DFT results

Q: What does OFR2 give for Li_Zn (site 1 of 2) in Cd₂Zn₃Se₅ (space group Cm) (1 in every 9 substituted)?
A: The computed largest gap near E_F is 1.188 eV and the computed ε(lowest unoccupied) − ε(highest occupied) is 0.000 eV.

Q: What does HSE06 give for neutral V_Cd (site 3 of 3) in Cd₃Zn₃S₄Te₂ (space group Cm) (36 atoms per supercell)?
A: The computed largest gap near E_F is 1.689 eV and the computed ε(lowest unoccupied) − ε(highest occupied) is 0.000 eV.

Q: What does HSE06 give for Zr_Ti in HfTiN₂O (space group I4mm) (1 in every 5 substituted)?
A: The computed largest gap near E_F is 2.273 eV and the computed ε(lowest unoccupied) − ε(highest occupied) is 2.273 eV.

Q: What does SOGGA give for neutral V_O (site 2 of 4) in KLuW (KLuW₂O₈) (space group C2/c) (24 atoms per supercell)?
A: The computed largest gap near E_F is 2.272 eV and the computed ε(lowest unoccupied) − ε(highest occupied) is 0.239 eV.

Task: estimate the LAK result for neutral V_Cs in Cs₂PdH₂ (space group Pnnm) (30 atoms per supercell).
Answer: computed largest gap near E_F 1.845 eV and computed ε(lowest unoccupied) − ε(highest occupied) 0.000 eV

Q: What does HLE17 give for InAlB2P4 (space group Pmm2)?
A: The computed largest gap near E_F is 1.178 eV and the computed ε(lowest unoccupied) − ε(highest occupied) is 1.178 eV.

Q: What does HSE06 give for Sr₃GaSb₃ (space group P2₁/c)?
A: The computed largest gap near E_F is 0.829 eV and the computed ε(lowest unoccupied) − ε(highest occupied) is 0.829 eV.

Task: estimate the HSE06 result for Sb_Be in BeCN₂ (space group I4̄2d) (1 in every 12 substituted) (remark: doubtful).
Answer: computed largest gap near E_F 1.958 eV

Task: estimate the r²SCAN result for Ag_Sc in wolframite-type scandium niobate (1 in every 4 substituted).
Answer: computed largest gap near E_F 2.404 eV and computed ε(lowest unoccupied) − ε(highest occupied) 0.543 eV
When undoped ScNbO4 (monoclinic wolframite-type, P2/c) is measured, the band gap is 4.8 eV (powder, UV-vis diffuse reflectance).

Q: What does GGA-PBEsol give for B_Si in indium disilicate (In₂Si₂O₇) (space group C2/m) (1 in every 8 substituted) (remark: doubtful)?
A: The computed largest gap near E_F is 2.377 eV.

Q: What does SOGGA give for Ge_Si (site 1 of 2) in silicon dioxide (SiO₂) (space group Ibam) (1 in every 18 substituted)?
A: The computed largest gap near E_F is 5.422 eV and the computed ε(lowest unoccupied) − ε(highest occupied) is 5.422 eV.
When undoped SiO2 (phase not stated) is measured, the band gap is 9.0 eV (indirect).

Task: estimate the r2SCAN+D3(BJ)-ATM result for In₃Se₂S (space group P3m1).
Answer: computed largest gap near E_F 0.950 eV and computed ε(lowest unoccupied) − ε(highest occupied) 0.950 eV